We ran SCAN+rVV10 on CSi$_{3}$ (No. 59) and found that its cell volume per atom is 14.7 Å³/atom.

We ran PET-MAD-S 1.6 (machine-learned potential) on Zn$_{6}$S$_{2}$Se$_{3}$Te (No. 6) and found that its Hill-averaged shear modulus G$_{H}$ is 30.09 GPa, its Hill Young's modulus E$_{H}$ is 77.69 GPa, its Poisson's ratio from the Hill-averaged bulk and shear moduli is 0.291, its longitudinal wave velocity of the polycrystalline aggregate is 4.503 km s⁻¹, its v$_{t}$ (polycrystal) is 2.444 km s⁻¹ and its Debye temperature from elastic wave velocities is 287.3 K.

When AgCu$_{3}$Se$_{2}$ (No. 12) is calculated with DFT (PBEsol), the enthalpy of formation is -0.04 eV atom⁻¹.

When ScCrIr$_{6}$ (No. 123) is calculated with DFT (PBEsol), the density is 18.38 g/cm^3, the average nearest-neighbor distance ⟨d$_{NN}$⟩ is 2.651 Å, the lattice constant a is 5.444 Å, the length of lattice vector c is 3.811 Å and the average nearest-neighbor distance at the 12-coordinate Sc site is 2.753 Å.

When Mg$_{5}$Ag$_{6}$Ga (No. 71) is calculated with PET-MAD-S 1.6 (machine-learned potential), the lowest zone-centre optic mode frequency (negative when imaginary) is 38.67 cm⁻¹.

We ran BEEF-vdW on Cs$_{2}$MoOBr$_{5}$ (No. 107) and found that its magnetic moment per atom is 0.11 μB per atom.

When ScAl$_{6}$GaP$_{8}$ (No. 156) is calculated with DFT (PBEsol), the orientationally averaged effective hole mass (harmonic average) is 0.426 mₑ.

We ran DFT (PBEsol) on NiCoPd$_{3}$Al (No. 187) (in the NiAuPd$_{3}$Al lattice) and found that its average nearest-neighbor distance ⟨d$_{NN}$⟩ is 2.551 Å and its average nearest-neighbor distance at the 11-coordinate Co site is 2.714 Å.

When cubic Ag1 Cd1 F3 (Pm-3m, #221) is calculated with DFT (r2SCAN), the average electron effective mass is 0.46 mₑ.

When HfVRuNi (No. 99) is calculated with DFT (r2SCAN), the calculated bandgap is 0.00 eV.

When delta-VN (under 4 GPa pressure) is calculated with rSCAN, the cell volume per atom is 8.6 Å³/atom. Experimentally, VN (Fm-3m) at ambient pressure has a volume of 8.79 Å³/atom (diffraction).

When MnAg$_{2}$ (No. 12) is calculated with DFT (r2SCAN), the magnetic moment per atom is 0.00 μB per atom.

When BAl$_{2}$P$_{2}$As (No. 156) is calculated with SevenNet-0 (machine-learned potential), the cell volume per atom is 18.7 Å³/atom.

We ran DFT (PBEsol) on Mg2ZnHgSe4 (Cm) (-1% uniaxial strain along [100]) and found that its cell volume per atom is 25.7 Å³/atom.

When Hf3ZrPd4Ge4 (Cm) (+1% uniaxial strain along [100], other dimensions held) is calculated with DFT (r2SCAN), the electronic DOS in a window of about ±0.4 eV centered on the Fermi energy is 0.242 states/eV per atom, the strain energy is 1.138 meV per atom and the longitudinal stress in uniaxial tension (+) or compression (−) is 2.077 GPa.

We ran DFT (r2SCAN) on LaPd4Zn (F-43m) and found that its enthalpy of formation is -0.63 eV atom⁻¹.

We ran DFT (r2SCAN) on Nb$_{2}$GeAs$_{3}$ (No. 115) and found that its cell volume per atom is 17.4 Å³/atom.

When NbPt$_{3}$ (No. 221) (uniaxial strain ε = +1.5% along [001]) is calculated with r2SCAN+SOC, the calculated bandgap is 0.00 eV.

When LiZrCu$_{4}$ (No. 216) is calculated with PET-OMAD-S (machine-learned potential), the longitudinal wave velocity of the polycrystalline aggregate is 5.104 km s⁻¹, the v$_{t}$ (polycrystal) is 2.755 km s⁻¹ and the Debye temperature from elastic wave velocities is 384.2 K.

When K$_{2}$AlF$_{6}$ (No. 164) (under 15 GPa pressure) is calculated with DFT (PBEsol), the lattice constant a is 5.262 Å, the length of lattice vector c is 4.083 Å, the density is 3.717 g/cm^3 and the average nearest-neighbor distance ⟨d$_{NN}$⟩ is 1.940 Å.

We ran PET-OMat-S (machine-learned potential) on ZrTi2Ta6 (C2/m) and found that its cell volume per atom is 18.5 Å³/atom.

When Ti$_{2}$Co$_{8}$Zn$_{3}$InGa$_{2}$ (No. 139) is calculated with DFT (r2SCAN), the electronic DOS in a window of about ±0.4 eV centered on the Fermi energy is 0.415 states/eV per atom.

We ran DFT (r2SCAN) on cubic Cu$_{3}$N and found that its lattice constant a is 3.787 Å, its density is 6.258 g/cm^3, its average nearest-neighbor distance ⟨d$_{NN}$⟩ is 1.893 Å, its minimum first-shell coordination distance d$_{min}$ of Cu is 1.893 Å and its first-shell Cu bond distance (max.) is 1.893 Å. Measurements on it find a = 3.807 Å (ReO3 type) and a density of 5.84 g/cm³ (D0_9).

When Al2Ge2O7 (P43212) is calculated with vdW-DF-cx (remark: doubtful: it includes the strain energy of another functional's geometry), the enthalpy of formation is -2.22 eV atom⁻¹.